{"formula": "Y₂Ir₃CuSi₄", "sg": "P-4m2", "xc": "DFT-r2SCAN", "heat of formation [eV/atom]": -0.97}
{"formula": "Zr₂Ni₄GaSb", "sg": "P-3m1", "xc": "DFT-r2SCAN", "heat of formation [eV/atom]": -0.60}
{"formula": "Ti₂CoCu", "sg": "P4/mmm", "xc": "DFT-r2SCAN", "heat of formation [eV/atom]": -0.23}
{"formula": "Ba₄PdBi₈", "sg": "Pmm2", "xc": "r²SCAN+rVV10", "heat of formation [eV/atom]": -0.77}
{"formula": "TlZrH₂Cl₈", "sg": "C2/m", "xc": "r²SCAN+rVV10", "heat of formation [eV/atom]": -1.32}
{"formula": "RhAuAl₂", "sg": "Cm", "xc": "DFT-r2SCAN", "heat of formation [eV/atom]": -0.70}
{"formula": "La₂YSc", "sg": "Pmmm", "xc": "DFT-r2SCAN", "heat of formation [eV/atom]": 0.06}
{"formula": "Ca₂Ir₂In₃Al", "sg": "Cm", "xc": "DFT-r2SCAN", "heat of formation [eV/atom]": -0.60}
{"formula": "MgMnCl₆", "sg": "C2", "xc": "r²SCAN+U+rVV10", "heat of formation [eV/atom]": -1.42}
{"formula": "RhIrAl₂", "sg": "P4/mmm", "xc": "DFT-r2SCAN", "heat of formation [eV/atom]": -1.10}
{"formula": "Ra₂Ge", "sg": "Pnma", "xc": "DFT-r2SCAN", "heat of formation [eV/atom]": -0.47}
{"formula": "La₂Ru₂Ge₂C", "sg": "C2/m", "xc": "DFT-r2SCAN", "heat of formation [eV/atom]": -0.73}
{"formula": "Y2IrB10", "sg": "Pbam", "xc": "DFT-r2SCAN", "heat of formation [eV/atom]": -0.60}
{"formula": "MgFe4(PO4)4", "sg": "P-1", "xc": "r²SCAN+U", "heat of formation [eV/atom]": -2.28}
{"formula": "Li₂Ca₃NpO₆", "sg": "C2/m", "xc": "DFT-r2SCAN", "heat of formation [eV/atom]": -2.96}
{"formula": "C₈H₈Br₂O", "sg": "P2₁", "xc": "r²SCAN+rVV10", "heat of formation [eV/atom]": -0.15}
{"formula": "V₁₀Mo", "sg": "C2/m", "xc": "DFT-r2SCAN", "heat of formation [eV/atom]": -0.04}
{"formula": "ScV₆Sn₄", "sg": "R-3m", "xc": "DFT-r2SCAN", "heat of formation [eV/atom]": -0.23}
{"formula": "K₇BiO₂", "sg": "Cmmm", "xc": "r²SCAN+rVV10", "heat of formation [eV/atom]": -0.88}
{"formula": "Ca₂CoRh₂Ir₂B₄", "sg": "Fmmm", "xc": "DFT-r2SCAN", "heat of formation [eV/atom]": -0.63}
{"formula": "C₅H₄O₃", "sg": "P2₁/c", "experimental value": "formation enthalpy = -502.4 kJ/mol (298.15 K, static-bomb combustion calorimetry)", "xc": "r²SCAN+rVV10", "heat of formation [eV/atom]": -0.46}
{"formula": "Ta₁₀Ga₆B", "sg": "P-31m", "xc": "DFT-r2SCAN", "heat of formation [eV/atom]": -0.42}
{"formula": "La2CuFeO6", "sg": "P21/c", "xc": "r²SCAN+U", "heat of formation [eV/atom]": -2.57}
{"formula": "La₃Co₂ScO₉", "sg": "P-3m1", "xc": "r²SCAN+U", "heat of formation [eV/atom]": -2.97}
{"formula": "ZnIn5Se8", "sg": "F-43m", "xc": "r²SCAN+rVV10", "heat of formation [eV/atom]": -0.66}
{"formula": "CoPd₃Ge₄", "sg": "Pm", "xc": "DFT-r2SCAN", "heat of formation [eV/atom]": -0.32}
{"formula": "Sn4As3Se", "sg": "C2/m", "xc": "r²SCAN+rVV10", "heat of formation [eV/atom]": -0.16}
{"formula": "BaV₁₃O₁₈", "sg": "P1", "xc": "r²SCAN+U", "heat of formation [eV/atom]": -2.48}
{"formula": "Sr₄IrAu", "sg": "P4/mmm", "xc": "DFT-r2SCAN", "heat of formation [eV/atom]": -0.39}
{"formula": "MgCoRuSn", "sg": "F-43m", "xc": "DFT-r2SCAN", "heat of formation [eV/atom]": -0.07}
{"formula": "C₁₀H₆O₂N₂F₆", "sg": "P-1", "xc": "r²SCAN+rVV10", "heat of formation [eV/atom]": -0.74}
{"formula": "BaCa₂ZnF₈", "sg": "P-1", "xc": "DFT-r2SCAN", "heat of formation [eV/atom]": -3.71}